Computed values

[PBEsol] Sn1 Te4 W1 (Imma), (110) surface, thickness t = 11.1 Å: E_surf = 0.17 J/m2
[PBEsol] Hf2 O8 Si1 Sn1 (I-4m2), neutral Sn antisite on the Hf site (Sn_Hf) (8-fold site), 24-atom simulation cell, with respect to the elemental phases: defect formation energy = 6.92 eV
[LDA] H4 Mg1 O4 Zn1 (P2/m), sheet, 1L: CBM depth below vacuum = 0.95 eV
[PBE] Al1 As1 Ga2 P2 (P3m1), neutral As antisite on the Ga site (As_Ga) (next to 3 As and 1 P), simulation box of 24 atoms: calculated E_LUMO − E_HOMO = 0.125 eV
[HSE06@PBE] chalcopyrite CdSiAs2 (I-42d), (110) surface, 8.5 Å film: CBM depth below vacuum = 4.03 eV [expt.: CdSiAs2 (chalcopyrite, I-42d): electron affinity 3.85 eV]
[HSE06@PBE] trirutile magnesium tantalate, (001) surface, thickness t = 18.4 Å: ionisation energy = 8.77 eV
[PBE] face-centered cubic iridium: cell parameter a = 3.873 Å, mass per unit volume = 21.97 g/cm^3, average nearest-neighbor distance = 2.739 Å, shortest interatomic distance d_min = 2.739 Å [expt.: a = 3.84 Å, density 22.5 g/cm³ (fcc, 293 K)]
[AM05] C7 Hf6 Zr1 (R-3m), Hf-site Sc (Sc_Hf) (site 2 of 3), Sc doping level: 16.7%: electronic density of states near the Fermi level (within about 0.4 eV) = 0.225 states/eV per atom
[PBEsol] S5 Se1 Zn6 (P3m1), neutral Zn vacancy (V_Zn) (site 4 of 6), simulation box of 36 atoms: total magnetization of the cell = 0.000 μB, maximum local spin moment = 0.000 μB
[PBE] HfPtSi (Pnma): cell parameter a = 6.588 Å, unit-cell parameter b = 3.908 Å, c-axis lattice parameter = 7.567 Å [expt.: a = 6.544, b = 3.88, c = 7.5 Å (X-ray diffraction, on the paper's own axes)]
[PBE] rock-salt vanadium carbide (Fm-3m), (001) surface, thickness t = 16.6 Å: work function Φ = 4.24 eV [expt.: VC (Fm-3m): work function 3.85 eV (298 K)]
[PBE] N2 Nb1 Ta1 (P-6m2), (11-20) surface, thickness t = 8.9 Å: electronic density of states near the Fermi level (within about 0.2 eV) = 0.544 states/eV per atom
[PBEsol] palladium (Fm-3m): mean atomic volume = 14.5 A^3/atom [expt.: volume 14.75 Å³/atom (diffraction)]
[PBE] Hf1 O6 Pb2 Zr1 (P4mm): cell parameter a = 4.155 Å, c-axis lattice parameter = 8.533 Å, mass per unit volume = 8.793 g/cm^3, average nearest-neighbor distance = 2.153 Å, mean separation ⟨d⟩ between hafnium and its 6 closest neighbors = 2.102 Å
[PBEsol] Al1 Pt2 Th1 (Cmcm) (remark: doubtful: the cell and its end members may not have kept one structure): mixing enthalpy with respect to P63/mmc ThPt3 and P63/mmc ThAl3 = -176.8 meV atom⁻¹
[r2SCAN] magnesium oxide (Fm-3m), (110) surface, thickness t = 10.5 Å: CBM depth below vacuum = 2.27 eV [expt.: MgO (Fm-3m): electron affinity 1 eV]
[PBE] Ge7 Si1 (P-43m): mixing energy relative to Si and Ge in the Fd-3m structure = 13.95 meV atom⁻¹
[MACE-MPA-0 (machine-learned potential)] Na4SeSO8 (F222): Voigt–Reuss–Hill shear modulus = 20.18 GPa, Young's modulus (Voigt–Reuss–Hill average) = 51.51 GPa, highest phonon frequency at q = 0 for the cell used in the calculation = 1017 cm^-1, mixing enthalpy with respect to Fddd Na2SO4 and Fddd Na2SeO4 = 6.321 meV atom⁻¹, Hill-averaged Poisson ratio = 0.276, speed of sound (longitudinal, polycrystalline) = 4.832 km/s
[PBEsol] Ag1 Cl2 Li1 (Pmmn): low-frequency dielectric constant = 18.8
[r2SCAN] BaSrTiSnO6 (Pmmm) (remark: doubtful): CBM effective mass = 3.46 m_0
[PBE] Ga3AlP4 (Amm2), In substituting for Ga (site 2 of 2), 1 in 12: cell parameter a = 3.916 Å, unit-cell parameter b = 7.825 Å, c-axis lattice parameter = 11.06 Å, average nearest-neighbor distance at the 4-coordinate dopant site = 2.530 Å, lattice volume change on a per-atom basis = 1.498 %
[PBEsol] HfO2 (Pca21), (010) surface, 5.0 Å film: ionisation energy = 7.24 eV
[r2SCAN] Be3 Mn1 (Pm-3m): electronic density of states near the Fermi level (within about 0.2 eV) = 0.291 states/eV per atom, mean Fermi speed = 5.158 10⁵ m/s, electron spin polarization in an energy window around E_F = 13.29 %, maximum local spin moment = 1.482 μB
[vdW-DF2] As1 In4 O10 P1 (P1), neutral O vacancy (V_O) (site 6 of 10), 32-atom simulation cell, with respect to the elemental phases (remark: doubtful: it includes the strain energy of another functional's geometry): defect formation energy = 3.81 eV